cubic double perovskite TaAlSr2O6 (at p = 5 GPa) was studied in DFT (PBEsol), where its calculated smallest direct gap equals 3.613 eV. Within HSE03, the Ir-Cu-Ag compound Ir2Cu2Ag (C2/m) is found to have a density of states within about 0.2 eV of the Fermi level of 0.511 states/eV per atom. Within AM05, Mg2Cd2S3Se (Pmm2) is found to have a formation energy of -0.93 eV per atom. Within GFN1-xTB (tight binding), Ga2ZnO4 spinel (under uniaxial strain of +1.5% in the [110] direction) is found to have a volume of 11.8 Å³ per atom. Within DFT (PBEsol), InAlN2 (indium aluminum nitride) (R-3m) ((0001) in-plane biaxial strain of +3.6%) (remark: doubtful) is found to have a mean lattice thermal conductivity at 300 K of 5.349 W/(m K), a lattice thermal conductivity across the c axis at 300 K of 4.766 W/(m K), a lattice thermal conductivity along the c axis at 300 K of 6.514 W/(m K) and a mean lattice thermal conductivity at 300 K with a single isotope of each element of 5.351 W/(m K). Within HSE06 hybrid DFT, Y2Sc3In2N7 (yttrium scandium indium nitride) (R3m) ((0001) in-plane biaxial strain of -1.5%) (remark: without LO-TO splitting) is found to have a highest zone-center phonon frequency of 661 cm⁻¹. Within PET-MAD-S 1.6 (machine-learned potential), the Ba-Pd-Cd-Ga compound BaPdCdGa (R3m) is found to have a shear modulus (Hill average) of 16.85 GPa, a Young's modulus (Hill average) of 45.31 GPa, an elastic constant C11 of 84.16 GPa, an elastic constant C12 of 50.65 GPa, an elastic constant C13 of 32.89 GPa and an elastic constant C33 of 54.90 GPa. Within DFT (PBEsol), CsRbO2 (C2221) is found to have a static dielectric constant of 8.1. Within optB88-vdW, Ca4TeSe3 (R-3m) is found to have a mean electron effective mass of 0.37 electron masses. Within r2SCAN meta-GGA, CaO2 (C2/c) is found to have a shortest distance from Ca to another atom of 2.397 Å. TiBaP2S8 (P-3) (ε_biax = +4.5% in the (0001) plane, all other strains zero) was studied in DFT (PBEsol), where its energy relative to the unstrained cell equals 22.80 meV/atom and its mean in-plane stress, positive in tension equals 3.371 GPa. the Ta-Ni-Sn compound TaNi6Sn (P4/mmm) ((110) in-plane biaxial strain of +1%) was studied in PET-OMat-S (machine-learned potential), where its energy relative to the unstrained cell equals 2.614 meV/atom and its mean in-plane stress, positive in tension equals 3.271 GPa. Within vdW-DF2, 2H-InAs (under uniaxial strain of -0.8% in the [0001] direction) is found to have a lowest optical phonon at the zone centre (negative if imaginary) of 36.93 cm⁻¹. CaGaH5 (calcium gallium hydride) (P2_1) ((001) in-plane biaxial strain of +1%) was studied in DFT-LDA, where its volume equals 9.8 Å³ per atom. As4Te4SeS (P2/m) was studied in rVV10, where its calculated smallest direct gap equals 0.356 eV. the Rb-Na-Au-Bi compound RbNaAuBi (Ama2) was studied in r²SCAN+D3(BJ)-ATM (remark: without LO-TO splitting), where its highest zone-center phonon frequency equals 154 cm⁻¹. luzonite-type Ga3InP4 was studied in GFN1-xTB (tight binding), where its energy of mixing from InP and GaP in the F-43m structure equals -98.56 meV/atom. Within vdW-DF-cx, ScIn4N5 (scandium indium nitride) (I-4m2) is found to have a volume of 15.7 Å³ per atom. CdAlBiTe (cadmium aluminum bismuth telluride) (Cm) was studied in HSE06 hybrid DFT, where its calculated band gap equals 0.60 eV. defect chalcopyrite Al2HgTe4 was studied in DFT (PBEsol), where its elastic constant C13 equals 25.02 GPa, its elastic constant C33 equals 45.72 GPa, its elastic constant C44 equals 25.13 GPa, its Poisson's ratio (Hill average) equals 0.260, its longitudinal speed of sound in a polycrystal equals 3.059 km/s and its transverse speed of sound in a polycrystal equals 1.742 km/s. BiCd2Ca2K4Sb3 (Fmm2) was studied in DFT (PBEsol), where its transverse speed of sound in a polycrystal equals 1.738 km/s and its elastic Debye temperature equals 177.5 K. Within PET-OMAD-S (machine-learned potential), CsCl-type CsBr is found to have a volume of 38.1 Å³ per atom. ZrGeO4 (Cmmm) (-3% biaxial strain in the (001) plane) was studied in r2SCAN meta-GGA (remark: without LO-TO splitting), where its highest zone-center phonon frequency equals 864 cm⁻¹. Experiment gives unstrained ZrGeO4 (I41/a) a highest zone-centre phonon of 802 cm⁻¹ (powder, Raman spectroscopy). Within N12, Mo2MnVPt4 (Cmmm) is found to have a calculated band gap of 0.00 eV. Within rVV10, PbMnSeTe (P4mm) (remark: not the ground state) is found to have a volume of 29.6 Å³ per atom. Within MACE-MPA-0 (machine-learned potential), Ca5MgSe6 (calcium magnesium selenide) (Cm) is found to have a formation energy of -1.68 eV per atom. NaCd2InSe2S2 (Fmm2) was studied in PET-MAD-S 1.6 (machine-learned potential), where its bulk modulus equals 43 GPa. Within r²SCAN+D3(BJ)+SOC, weberite-type TaLa3O7 (under uniaxial strain of -0.5% in the [100] direction) is found to have a volume of 14.8 Å³ per atom. Within HSE06+D3, Al4SeS3Cl4 (P1) is found to have a mean distance from Se to its 3 nearest neighbours of 2.418 Å. Within HSE06+D3(BJ), Sb2Se2Te (R3m) (-3% uniaxial strain along [0001], other dimensions held) is found to have a calculated band gap of 0.29 eV. InAl3Sb4 (indium aluminum antimonide) (P3m1) (ε_biax = +3% in the (11-20) plane, all other strains zero) was studied in PET-OMat-S (machine-learned potential), where its energy relative to the unstrained cell equals 18.19 meV/atom and its mean in-plane stress, positive in tension equals 2.864 GPa. AlP (P42/mnm) (-1.5% uniaxial strain along [001]) was studied in DFT (PBEsol), where its lowest optical phonon at the zone centre (negative if imaginary) equals 42.04 cm⁻¹, its mean lattice thermal conductivity at 300 K equals 36.44 W/(m K), its lattice thermal conductivity across the c axis at 300 K equals 31.91 W/(m K), its lattice thermal conductivity along the c axis at 300 K equals 45.50 W/(m K) and its mean lattice thermal conductivity at 300 K with a single isotope of each element equals 36.44 W/(m K). Experiment gives unstrained AlP (F-43m) a thermal conductivity of 0.9 W/(cm K) (300 K). Experiment gives unstrained AlP (sphalerite, F-43m) a thermal conductivity of 92 W/(m K) (300 K).